Calculated properties

At the GGA-PBE level, Pb6SnS7 (R-3m) (at 1.5 GPa) shows a lattice parameter a of 4.194 Å, a unit cell dimension c of 71.92 Å, a density ρ of 7.212 g/cc, a mean nearest-neighbour (NN) spacing of 2.960 Å, a shortest Pb–X distance (X in the first shell) of 2.972 Å and a longest Pb bond length in the first coordination shell of 2.980 Å.

At the r²SCAN level, tetragonal caesium superoxide (at 2 GPa) shows a lattice parameter a of 4.259 Å, a unit cell dimension c of 7.103 Å, a density ρ of 4.252 g/cc, a mean nearest-neighbour (NN) spacing of 1.853 Å and a (V − V0)/V0 of -7.006 %. Experiment gives CsO2 (I4/mmm) at ambient pressure a = 4.459, c = 7.332 Å (290 K, time-of-flight neutron powder diffraction). Experiment gives CsO2 (tetragonal, I4/mmm) at ambient pressure a density of 3.8 g/cm³ (X-ray density, powder X-ray diffraction).

According to GGA-PBE, CdZn3O4 (P-4m2) has a lattice parameter a of 3.346 Å, a unit cell dimension c of 9.604 Å, a density ρ of 5.754 g/cc and a mean nearest-neighbour (NN) spacing of 2.036 Å.

According to GGA-PBE, chalcopyrite copper indium selenide (at 2 GPa) has a lattice parameter a of 5.801 Å, a unit cell dimension c of 11.68 Å, a density ρ of 5.684 g/cc, a mean nearest-neighbour (NN) spacing of 2.468 Å, a shortest Se–X distance (X in the first shell) of 2.413 Å and a longest Se bond length in the first coordination shell of 2.631 Å. When CuInSe2 (chalcopyrite, I-42d) at ambient pressure is measured, a = 5.783 Å and the density is 5.77 g/cm³.

According to GGA-PBEsol, Ti2V4TaNbSi8 (Amm2) (uniaxial strain ∥ [100]: -1.6%) has a lattice parameter a of 7.836 Å, a lattice parameter b of 6.211 Å, a unit cell dimension c of 9.198 Å, a density ρ of 5.920 g/cc, a mean nearest-neighbour (NN) spacing of 2.552 Å and a shortest Ta–X distance (X in the first shell) of 2.609 Å.

According to r²SCAN, barium orthoplumbate (Pbam) has a lattice parameter a of 6.533 Å, a lattice parameter b of 10.64 Å, a unit cell dimension c of 3.605 Å, a density ρ of 7.232 g/cc and a mean nearest-neighbour (NN) spacing of 2.338 Å. Experiment gives Ba2PbO4 (tetragonal, I4/mmm) a density of 7.34 g/cm³.

At the GGA-PBEsol level, FeCo2Ni4Au (Pmm2) (-2% biaxial strain in the (100) plane) shows a lattice parameter a of 3.663 Å, a lattice parameter b of 3.528 Å, a unit cell dimension c of 6.887 Å, a density ρ of 11.29 g/cc, a mean nearest-neighbour (NN) spacing of 2.428 Å and a shortest Ni–X distance (X in the first shell) of 2.401 Å.

According to GGA-PBE, TaNb2C3 (Immm) (biaxial ε∥ = +1.5%, (001) plane) has a lattice parameter a of 3.218 Å, a lattice parameter b of 4.542 Å, a unit cell dimension c of 9.436 Å, a density ρ of 9.698 g/cc, a mean nearest-neighbour (NN) spacing of 2.246 Å and a shortest Ta–X distance (X in the first shell) of 2.236 Å.

At the GGA-PBE level, IrCoGeSi (P21) (uniaxial strain ∥ [100]: -1.5%) shows a lattice parameter a of 4.569 Å, a lattice parameter b of 4.811 Å, a unit cell dimension c of 4.819 Å, a density ρ of 11.04 g/cc, a mean nearest-neighbour (NN) spacing of 2.345 Å and a shortest Ge–X distance (X in the first shell) of 2.377 Å.

According to GGA-PBEsol, Ag3Cu3Al2 (R-3m) has a lattice parameter a of 4.302 Å, a unit cell dimension c of 21.19 Å, a density ρ of 8.336 g/cc and a mean nearest-neighbour (NN) spacing of 2.574 Å.

According to DFT-LDA, Cr3Co3Ir2 (P-6m2) has a lattice parameter a of 5.075 Å, a unit cell dimension c of 4.014 Å, a density ρ of 13.30 g/cc, a mean nearest-neighbour (NN) spacing of 2.460 Å, a shortest Co–X distance (X in the first shell) of 2.455 Å and a longest Co bond length in the first coordination shell of 2.606 Å.

According to r²SCAN, Ti3VSi4 (Pmmm) has a lattice parameter a of 3.526 Å, a lattice parameter b of 4.222 Å, a unit cell dimension c of 7.538 Å, a density ρ of 4.540 g/cc and a mean nearest-neighbour (NN) spacing of 2.568 Å.

At the GGA-PBE level, WIrO4 (Pmmm) (-1% uniaxial strain along [100]) shows a lattice parameter a of 2.995 Å, a lattice parameter b of 6.715 Å, a unit cell dimension c of 6.751 Å, a density ρ of 10.76 g/cc, a mean nearest-neighbour (NN) spacing of 1.986 Å and a shortest W–X distance (X in the first shell) of 1.949 Å.

According to GGA-PBE, aluminium tantalate (P-4m2) (at 8 GPa) has a lattice parameter a of 3.383 Å, a unit cell dimension c of 5.085 Å, a density ρ of 7.757 g/cc, a mean nearest-neighbour (NN) spacing of 1.911 Å, a shortest O–X distance (X in the first shell) of 1.910 Å and a longest O bond length in the first coordination shell of 1.913 Å. Experiment gives AlTaO4 (alumotantite, Pbcn) at ambient pressure a density of 7.47 g/cm³.

According to GGA-PBE, PtRuNi2Si4 (Pm) (biaxial ε∥ = -0.8%, (001) plane) has a lattice parameter a of 5.409 Å, a lattice parameter b of 3.164 Å, a unit cell dimension c of 6.223 Å, a density ρ of 8.199 g/cc, a mean nearest-neighbour (NN) spacing of 2.356 Å and a shortest Ni–X distance (X in the first shell) of 2.299 Å.

According to r²SCAN, Sn2SiGe3 (P3m1) has a lattice parameter a of 4.185 Å, a unit cell dimension c of 20.75 Å, a density ρ of 5.101 g/cc and a mean nearest-neighbour (NN) spacing of 2.540 Å.